Calculated properties

1T-hafnium disulfide by DFT-PBE -> calculated band gap 0.82 eV [expt.: band gap = 2.02 eV (300 K, transmittance and thermoreflectance)]
BiRuFe2O6 (R3), at 2.5 GPa by DFT (r2SCAN) (remark: not the ground state) -> calculated band gap 0.00 eV
antiperovskite Ca<sub>3</sub>SnO, in the unit cell of Ca<sub>3</sub>PbO by DFT (LDA) -> calculated band gap 0.00 eV
ScAlZrO5 (Amm2), at 6 GPa by DFT-PBEsol -> calculated band gap 4.30 eV
Be<sub>2</sub>Zn<sub>3</sub>S<sub>3</sub>Se<sub>2</sub> (R3m, no. 160) by DFT-PBEsol -> calculated band gap 2.01 eV
ordered PtSi<sub>0.25</sub>Ge<sub>0.75</sub> (Pm, no. 6), biaxial ε<sub>∥</sub> = +3%, (100) plane by DFT-PBEsol -> calculated band gap 0.00 eV
CsBiO<sub>2</sub> (C2/c, no. 15) by hybrid DFT (HSE06) -> calculated band gap 3.36 eV
LiNbO3-type magnesium metasilicate, -3% [0001] uniaxial strain by DFT-PBE -> calculated band gap 5.36 eV [expt.: unstrained MgSiO3 (enstatite, Pbca): band gap = 8.8 eV (300 K, normal-incidence specular reflectance)]
molybdenum diselenide (MoSe<sub>2</sub>), nanosheet by HSE06@PBE (remark: doubtful: the step to a band edge, which was taken from another method's bands, may not hold here) -> calculated band gap 2.14 eV
ordered Ga<sub>0.5</sub>Al<sub>0.5</sub>N (Pmc2<sub>1</sub>, no. 26) by hybrid DFT (HSE06) -> calculated band gap 4.38 eV
gallium(II) sulfide (GaS) (R3m, no. 160), +3.6% [0001] uniaxial strain, lateral dimensions fixed by PBE0@PBE -> calculated band gap 3.17 eV [expt.: GaS (3-layer polytype, R3m): band gap = 2.53 eV (nanostructure, optical)]
BaLi2S2 (P-3m1) by HSE06@PBE -> calculated band gap 3.70 eV